Computed values

* Hf2Si [I4/mcm]: DFT (r2SCAN) mean linear thermal expansion at 300 K in the full quasi-harmonic approximation by r2SCAN 7.1 10⁻⁶/K, share of the positive part of the expansion at 300 K that modes with a negative Grüneisen parameter cancel, by r2SCAN 0.00 %, mismatch between 21 × 10⁻⁶/K and the mean linear thermal expansion at 300 K by r2SCAN 14.1 10⁻⁶/K
* orthorhombic calcium thiogallate (CaGa2S4) [No. 66]: DFT (r2SCAN) formation energy -1.3 eV per atom
* CuHg2GaS4 [I-42m]: r2SCAN+rVV10 shear modulus 20 GPa, Young's modulus 56 GPa
* tetragonal TaMo2O6 [No. 136]: hybrid DFT (HSE06) magnetic moment 0.0 μB per atom
* orthorhombic SrNiN [No. 62]: r2SCAN+DMFT at 600 K with no U on the anions, paramagnetic, from the conductivity under 0.5 eV plasma energy of the conductivity under 0.5 eV by DMFT 2.29 eV
* C15 LaMg2 [No. 227], (331) face: DFT (r2SCAN) work function 3.1 eV
* orthorhombic Ba5In2Sb6 [No. 55]: DFT (r2SCAN) density 5.42 g/cm³, energy above competing phases -14 meV/atom, cohesive energy 3.39 eV/atom; vs lab value: density = 5.59 g/cm³ (orthorhombic, calculated from lattice parameters)
* K2NiF4-type strontium orthotitanate: DFT (r2SCAN) lattice thermal conductivity along a at 300 K by the Boltzmann equation in r2SCAN 6.57 W/(m K), lattice thermal conductivity along b at 300 K by the Boltzmann equation in r2SCAN 6.57 W/(m K), lattice thermal conductivity along c at 300 K by the Boltzmann equation in r2SCAN 5.06 W/(m K), free path beyond which half of the heat is carried at 300 K by the Boltzmann equation in r2SCAN 11.8 nm, mean lattice thermal conductivity with one isotope of each element at 300 K by the Boltzmann equation in r2SCAN 6.08 W/(m K), share of the heat-carrying phonons' scattering that is by four-phonon collisions at 300 K by the Boltzmann equation in r2SCAN 10.9 %; vs lab value: Sr2TiO4 (I4/mmm): thermal conductivity = 2.9 W/(m K) (film, 200 nm, along c, 295 K, time-domain thermoreflectance)